First-principles data

Compound; Symmetry; Case; Theory; Remark; Result; lab value
monoclinic InGaSeS; Pm; 1 + 1 superlattice; PBEsol; -; enthalpy of formation -0.5 eV atom⁻¹; -
hexagonal V3Mn3Pb2 intermetallic; P-6m2; -; r2SCAN; doubtful: it includes the strain energy of another functional's geometry; enthalpy of formation 0.3 eV atom⁻¹; -
tetragonal Mn2FeCoPt2Ni2; P4mm; 1 + 1 superlattice; PBEsol; -; enthalpy of formation 0.0 eV atom⁻¹; -
tetragonal GeSi2; I4_1/amd; -; rSCAN; -; "arithmetic mean of the Voigt and Reuss shear moduli 65.69 GPa; Young's modulus (Voigt–Reuss–Hill average) 158.3 GPa; single-crystal elastic constant C11 186.0 GPa; single-crystal elastic constant C12 26.81 GPa; single-crystal elastic constant C13 56.06 GPa; single-crystal elastic constant C33 154.8 GPa"; -
L10 NiFe; P4/mmm; -; SevenNet-0 (machine-learned potential); -; atomic volume 11 Å3/atom; volume = 11.49 Å³/atom (diffraction)
Bi2Se2Te; -; atomically thin sheet, two layers, parallel, Se over Te; HSE06@PBE; -; calculated E_g^dir 1.295 eV; -
YScIn; P3m1; 2 + 2 superlattice; SevenNet-0 (machine-learned potential); -; atomic volume 26 Å3/atom; -
monoclinic CoNiGeSi; Pm; -; PBEsol; -; atomic volume 12 Å3/atom; -